{"formula": "Ca3Al2S5Se", "sg": "R3", "xc": "GGA-PBEsol", "average electron effective mass [m0]": 0.37}
{"formula": "UNi4Zn", "sg": "F-43m", "case": "(001) plane strained biaxially by +1.6%", "xc": "GGA-PBEsol", "DOS near E_F (about ±0.2 eV) [states/eV per atom]": 1.001, "E_strained − E_unstrained [meV/atom]": 4.694, "mean in-plane normal stress in the tension-positive convention [GPa]": 3.677}
{"formula": "PtNiAl2", "sg": "Fm-3m", "xc": "MS-PBEl", "formation energy [eV/atom]": -0.89}
{"formula": "Ba3GaO4F", "sg": "I4/mcm", "xc": "GGA-PBEsol", "harmonic average of the effective mass of holes over crystal directions [m0]": 2.679}
{"formula": "Zr2Fe2Ir4CoNi3Ga4", "sg": "Fmm2", "xc": "BLYP", "DOS near E_F (about ±0.4 eV) [states/eV per atom]": 0.601, "spin polarisation near the Fermi level [%]": -35.46, "maximum local spin moment [μB]": 2.592}
{"formula": "Fe3In", "sg": "Fm-3m", "xc": "SevenNet-l3i5 (machine-learned potential)", "volume [Å³ per atom]": 14.0}
{"formula": "RhPt3", "sg": "P4/nmm", "xc": "RPA@r2SCAN", "remark": "doubtful: it includes the strain energy of another functional's geometry", "formation energy [eV/atom]": 0.01}
{"formula": "Li2SiTeO6", "sg": "R3", "xc": "AFQMC", "cohesive energy [eV/atom]": 4.774}
{"formula": "TiAlB4", "sg": "P6/mmm", "case": "(11-20) plane strained biaxially by -1.5%", "xc": "MS2", "DOS near E_F (about ±0.4 eV) [states/eV per atom]": 0.197}
{"formula": "Au4Ag2Bi3", "sg": "C2/m", "xc": "GGA-PBEsol", "mass per unit volume [g/cc]": 14.02, "nearest-neighbor distance averaged over all atoms [Å]": 2.843, "a-axis length [Å]": 10.98, "lattice parameter b [Å]": 3.196, "c lattice constant [Å]": 11.15, "lattice parameter β (conventional cell) [°]": 99.32}
{"formula": "Cr2CdC", "sg": "R3m", "xc": "r2SCAN+rVV10", "total magnetic moment per atom [Bohr magnetons per atom]": 0.83}
{"formula": "Co3Pd", "sg": "P63/mmc", "case": "without spin polarization", "xc": "LDA", "DOS near E_F (about ±0.2 eV) [states/eV per atom]": 3.115}
{"formula": "TaPt2Ni", "sg": "I-4m2", "xc": "MACE-MPA-0 (machine-learned potential)", "volume [Å³ per atom]": 14.9}
{"formula": "Co3Pt2Fe3", "sg": "R-3m", "xc": "MACE-MPA-0 (machine-learned potential)", "remark": "without LO-TO splitting", "maximum zone-center phonon frequency (no LO-TO splitting) [cm⁻¹]": 227}
{"formula": "Al5GaP5As", "sg": "Pmm2", "xc": "GFN1-xTB (tight binding)", "Debye temperature from elastic constants [K]": 428.3}
{"formula": "Pd7Al", "sg": "Fm-3m", "xc": "LDA", "volume [Å³ per atom]": 14.1}
{"formula": "Bi3AsS3Te3", "sg": "Pm", "xc": "LDA", "calculated band-gap energy [eV]": 0.30}
{"formula": "WCr4", "sg": "I4/m", "xc": "GGA-PBEsol", "volume [Å³ per atom]": 12.2}
{"formula": "FeCoB2", "sg": "P1", "xc": "GGA-PBEsol", "DOS near E_F (about ±0.4 eV) [states/eV per atom]": 0.713, "spin polarisation near the Fermi level [%]": -24.46, "maximum local spin moment [μB]": 0.741, "total energy with respect to the Amm2-ordered phase [meV/atom]": 5.498}
{"formula": "BeHg2Zn2S5", "sg": "C2221", "xc": "PET-OMAD-S (machine-learned potential)", "volume [Å³ per atom]": 20.2}
{"formula": "C4H10F4GeS2", "sg": "P21/c", "case": "P = 1.5 GPa", "xc": "GW (G₀W₀@r2SCAN)", "calculated lowest direct bandgap [eV]": 7.727}
{"formula": "MgAl2Se2Te2", "sg": "C2", "xc": "HSE03", "calculated band-gap energy [eV]": 2.58}
{"formula": "Bi6TeO12", "sg": "R-3", "xc": "SevenNet-l3i5 (machine-learned potential)", "incompressibility [GPa]": 84}
{"formula": "divanadium nitride", "sg": "P42/mnm", "xc": "mBEEF", "formation energy [eV/atom]": -0.92, "experiment": "V2N (P-31m): formation enthalpy -264.5 kJ/mol, or -0.9138 eV/atom (298 K)"}
{"formula": "Mo2Cr3Fe", "sg": "R-3m", "xc": "MACE-MPA-0 (machine-learned potential)", "formation energy [eV/atom]": 0.08}
{"formula": "C12H16Cl4N2O6Pt", "sg": "P-1", "xc": "HSE06+D3(BJ)", "calculated band-gap energy [eV]": 2.61}
{"formula": "Tl2Li2SeTe", "sg": "P4mm", "case": "constrained to the K2Li2SeTe lattice", "xc": "rSCAN", "calculated lowest direct bandgap [eV]": 1.305}
{"formula": "uranium diantimonide", "sg": "P4/nmm", "case": "uniaxially strained by +0.5% along [110]", "xc": "GGA-PBEsol", "total magnetic moment per atom [Bohr magnetons per atom]": 0.00}
{"formula": "cubic mercury telluride", "sg": "F-43m", "xc": "r2SCAN+D3(BJ)", "incompressibility [GPa]": 42, "experiment": "bulk modulus 42.3 GPa"}
{"formula": "IrPtRh4Ni2Al8", "sg": "Imm2", "case": "uniaxially strained by -4.5% along [001], zero transverse strain", "xc": "MACE-MPA-0 (machine-learned potential)", "E_strained − E_unstrained [meV/atom]": 30.60, "uniaxial stress σ (positive in tension) [GPa]": -17.29}
{"formula": "Mo4ZrN4", "sg": "I4/m", "xc": "GGA-PBEsol", "formation energy [eV/atom]": -0.63}
{"formula": "CrTe5", "sg": "Cmmm", "xc": "GGA-PBEsol", "calculated band-gap energy [eV]": 0.00}